Formula	Symmetry	Case	Method	Remark	Result	observed
InAl3N4	Pm, no. 6	+4.5% biaxial strain in the (001) plane	PBE+D3	-	theoretical E_gap 1.75 eV	-
KSr2Ni8Sn3	Pnnm	-	PBE	-	magnetization M 0.00 μB per atom	-
cubic perovskite lead metastannate	Pm-3m, no. 221	-	r2SCAN	-	ρ 9.136 g cm⁻³; average nearest-neighbor distance 2.209 Å; unit-cell parameter a 4.081 Å; average distance from the Sn site to its 6 nearest neighbors 2.040 Å	PbSnO3 (phase not stated): density 8.1 g/cm³
WSeO6	Pmma	on the lattice of WMoO6	PBE	doubtful	DOS within ~0.4 eV of EF 0.476 states/eV per atom	-
Zr5Al2C3	R-3m, no. 166	-	r2SCAN	-	DOS within ~0.2 eV of EF 0.277 states/eV per atom	-
In3GaAl2N6	Cm	+2.4% biaxial strain in the (001) plane, other dimensions held	r2SCAN	-	theoretical Eg^dir 1.154 eV	-
ilmenite cadmium metastannate	R-3, no. 148	-	PBE	-	ρ 6.850 g cm⁻³; average nearest-neighbor distance 2.115 Å; unit-cell parameter a 5.546 Å; lattice constant c 15.24 Å; average distance from the Cd site to its 6 nearest neighbors 2.380 Å	a = 5.453, c = 14.96 Å (ilmenite, 298 K); CdSnO3 (perovskite type, Pnma): density 7.615 g/cm³ (X-ray cell volume)
zinc-blende cobalt mononitride	-	-3.6% uniaxial strain along [111]	PBE	-	DOS within ~0.2 eV of EF 0.730 states/eV per atom; average vF 4.856 10⁵ m/s; total energy per atom referenced to zero strain 6.802 meV per atom; uniaxial stress σ (positive in tension) -6.592 GPa	-
15R-zinc(II) sulfide	-	-	PBE	-	formation enthalpy -0.82 eV/atom	ZnS (zinc blende, F-43m): formation enthalpy -49.2 kcal/mol, or -1.07 eV/atom (298 K)
titanium mononitride	P63/mmc, no. 194	on the lattice of ZrN	LDA	-	DOS within ~0.2 eV of EF 0.464 states/eV per atom	-
W3MoS6Te2	Pm, no. 6	-0.75% biaxial strain in the (001) plane	r2SCAN+D3(BJ)	-	theoretical Eg^dir 1.483 eV	-
YInGa4Al2N8	Pm, no. 6	+2.4% uniaxial strain along [100], other dimensions held	PBEsol	-	orientationally averaged effective hole mass (harmonic average) 0.845 mₑ; total energy per atom referenced to zero strain 5.914 meV per atom; uniaxial stress σ (positive in tension) 6.481 GPa	-
TiWRuPt	P4mm, no. 99	-	PET-OMat-S (machine-learned potential)	-	K0 208 GPa	-
HfSTe	-	free-standing 2D crystal	PBEsol	-	DOS within ~0.2 eV of EF 0.155 states/eV per atom	-
Ti2NbVO8	Cm, no. 8	-2% biaxial strain in the (001) plane	PBEsol	-	unit-cell parameter a 12.09 Å; b 3.702 Å; lattice constant c 6.666 Å; ρ 4.272 g cm⁻³; average nearest-neighbor distance 1.846 Å; min. Ti–1NN distance 1.821 Å	-
WMoSe4	-	free-standing 2D crystal	GLLB-SC	-	theoretical E_gap 2.15 eV	-
In2PAs	P3m1, no. 156	-	B3PW91	-	theoretical E_gap 0.80 eV	-
PtPdSe3S	P21, no. 4	-	PBEsol	doubtful: the gap is so narrow that the bands may be inverted	effective mass of electrons 0.42 mₑ	-
NaScW2O8	I-4, no. 82	-	PET-MAD-S 1.6 (machine-learned potential)	without LO-TO splitting	highest-frequency Γ mode without LO–TO splitting 928 1/cm	-
InAlS3	R3c, no. 161	+2% biaxial strain in the (0001) plane	PBE0@PBE	-	theoretical Eg^dir 3.235 eV	-
platinum	-	-	PBE	-	elastic stiffness coefficient c44 64.06 GPa; Hill-averaged Poisson ratio 0.398; speed of sound (longitudinal, polycrystalline) 3.949 km/s; polycrystalline transverse sound velocity 1.628 km/s; Debye characteristic temperature from elastic data 219.4 K	C44 73.4 GPa (single crystal, 300 K, inelastic X-ray scattering), Poisson's ratio 0.38 (fcc, commercial purity), longitudinal speed of sound 3.96 km/s (298 K), transverse speed of sound 1.73 km/s (293 K), Debye temperature 230 K (approximate value)
CdHgSSe	R3m, no. 160	-0.5% uniaxial strain along [0001]	r2SCAN	-	total energy per atom referenced to zero strain 0.157 meV per atom; uniaxial stress σ (positive in tension) -0.306 GPa	-
RbAg2SbTe4	I-42m, no. 121	-	PET-OMAD-S (machine-learned potential)	-	cell volume per atom 34.5 Å3/atom	-
TiNbMoSi6	P2, no. 3	+0.75% biaxial strain in the (001) plane	MACE-MPA-0 (machine-learned potential)	-	total energy per atom referenced to zero strain 2.469 meV per atom; mean biaxial stress (tension positive) 3.694 GPa	-